| formula | symmetry | system | theory | calculated E_gap [eV] | experiment |
|---|---|---|---|---|---|
| Mg2CdZnO4 | P4/mmm | -1% biaxial strain in the (110) plane | PBE | 0.26 | - |
| Bi3SbTe6 | - | nanosheet | PBE0@PBE | 1.90 | - |
| Ge3Si5 | Pm | - | HSE06@PBE | 0.98 | - |
| ZrNbO4 | Pc | - | HSEsol | 0.00 | - |
| willemite-II Si3N4 | I-43d | +0.5% biaxial strain in the (111) plane | PBE+D3 | 3.99 | unstrained Si3N4 (amorphous): band gap = 5.0 eV (298 K) |
| ScNbO4 (scandium orthoniobate) | P-4m2 | at 6 GPa | GW (G₀W₀@PBE) | 2.90 | ScNbO4 (monoclinic wolframite-type, P2/c) at ambient pressure: band gap = 4.8 eV (powder, UV-vis diffuse reflectance) |
| InLaSrO4 | I4mm | - | PBE0@PBE | 5.04 | - |
| Sb2Te3 (antimony tritelluride) | - | nanosheet | PBE | 0.65 | - |